Calculated properties

Compound	Space group	System	observed	Theory	Remark	Computed band gap E_g [eV]
La3AgAl3Ge2	P-62m	-	-	HSE06	-	0.00
zinc aluminum hafnium nitride (ZnAl2HfN4)	#121	-	-	DD-RSH-CAM	-	4.35
TiTeSe2S2	#2	-	-	rev-vdW-DF2	-	0.00
Nb3AsN	#221	-	-	HSE06	-	0.00
AlB4N5	#82	at 4 GPa	-	DD-RSH-CAM	-	6.14
LiHgCl3	C2/m	-	-	rVV10	-	1.96
MgPb2SnTe2S2	#10	-	-	PBEsol	-	0.00
TaRu2In	Fm-3m	on the lattice of TaRu2Al	-	revTPSS	-	0.00
Ga5N4Sb	R3m	-	-	PBEsol	-	0.00
MgCd2Sb2	P-3m1	-	-	HSE06	-	0.00
Ga3B4P7	I-4m2	at 1.5 GPa	-	DD-r2SCANH	-	1.10
selenium(IV) oxide (SeO2)	#135	-2% biaxial strain in the (001) plane	-	HISS	-	5.79
intermetallic Zn3AgAl2	#6	-	-	r2SCAN	doubtful: it relaxed to a cell whose proportions differ from the given one's by over 8%	0.00
intermetallic Ti3Au	#139	-	Ti3Au (A15, Pm-3n): band gap 0 eV (a metal, no gap)	optB88-vdW	-	0.00
KB2BiO6	#148	on the lattice of KB2SbO6	-	DD-r2SCANH	-	4.81
intermetallic V6Mo	#148	+3% biaxial strain in the (0001) plane, other dimensions held	-	LDA	-	0.00
gallium aluminum nitride (GaAl2N3)	#129	-2.4% biaxial strain in the (110) plane	GaAl2N3 (alloy, P63mc): band gap 4.87 eV (film, optical transmittance and reflectance)	HSE06	-	3.79
silver mercury indium selenide (AgHg2InSe4)	#8	-	-	HSE06	-	0.24
ordered Ba0.5Sr0.5CaOTe	#156	+1.2% biaxial strain in the (0001) plane	-	B3PW91	-	3.30
FeAuF6	R-3	-	-	GW (G0W0 from HSE06)	-	4.08
AlInGa4P4Sb2	C2	-	-	vdW-DF3-opt1	-	0.38
HfSe2IBr	#5	-	-	rVV10	-	1.05
Cd6S4SeTe	#156	-	-	vdW-DF-cx	-	0.00
magnesium platinum palladium boride (Mg2Pt4Pd2B)	#139	-	-	HISS	-	0.00